DFT results

- orthorhombic Sr$_{3}$BaSe$_{3}$Te (Immm): HSE06 mean distance from Sr to its 6 nearest neighbours 3.238 Å
- tetragonal Sc$_{4}$AsTe$_{3}$ (I4/mmm), (100) surface, 14.2 Å film: LDA density of states within about 0.2 eV of the Fermi level 0.673 states/eV per atom
- orthorhombic Sc$_{2}$S$_{3}$ (scandium sesquisulfide) (Fddd), Pd on the Sc site ($\mathrm{Pd_{Sc}}$) (site 1 of 2), 1 in 16: r2SCAN net spin moment of the cell 1 μB, largest spin moment on one atom 0.433 μB
- gamma-CuTi-type AgTi, Cd on the Ti site ($\mathrm{Cd_{Ti}}$), 1 in 16: PBEsol substitution energy 0.8 eV
- FeCo2Ni2 (R3m), (11-20) surface, 3.7 Å film: r2SCAN magnetic moment 1.7 μB/atom
- tetragonal Ir$_{2}$LaGeSi (I4mm), (100) surface, 4.1 Å film: r2SCAN calculated band gap 0.0 eV
- cotunnite HfO2 (Pnma), Re substituting for Hf, 1 in 8: optB86b-vdW net spin moment of the cell 3.001 μB, largest spin moment on one atom 2.335 μB
- cubic SnTi$_{4}$Te$_{8}$ (F-43m): LDA magnetic moment 0.1 μB/atom
- tetragonal Ru$_{2}$LaBaGe$_{2}$ (P4mm), neutral Ru-on-Ge antisite ($\mathrm{Ru_{Ge}}$) (site 1 of 2), 24-atom cell: r2SCAN (remark: doubtful: the average over energy may be far from the value at the Fermi level itself, and can even change the other way) density of states within about 0.4 eV of the Fermi level 0.671 states/eV per atom
- monoclinic Cu$_{3}$NiCo (Cm): HSE06 (remark: doubtful) volume 12 Å³/atom
- Ta4Ir5Zn (P4/mmm): r2SCAN volume 15 Å³/atom
- L12 TiPd3 (Pm-3m): r2SCAN lattice constant a 3.898 Å, density 10.29 g/cm³, mean distance to the nearest neighbour 2.756 Å, shortest distance between two atoms 2.756 Å [experimental value: a = 3.82 Å (diffraction)]